Formula	Space group	Case	Theory	Result	experimental value
Ir4CoAl5	P4/mmm	-	r2SCAN meta-GGA	total magnetic moment per atom 0.05 μB per atom	-
beta-Cr2N(10-10) slab	P-31m	8.2 Å film	HSE12s	computed band gap 0.00 eV	bulk Cr2N (P-31m): band gap 0 eV (metallic, no gap)
rhombohedral Ba2BiTaO6	-	oxygen-site phosphorus (PO), 1 in 24	HSE06 hybrid DFT	computed largest Eg near the Fermi energy 2.101 eV; computed HOMO-LUMO energy gap ΔEHL 0.000 eV	Ba2BiTaO6 (R-3): band gap 3.2 eV (film, 40 nm, optical absorption)
Ag6Cu	R-3	(10-11) surface, 14.2 Å film	vdW-DF2	electron work function 4.30 eV	-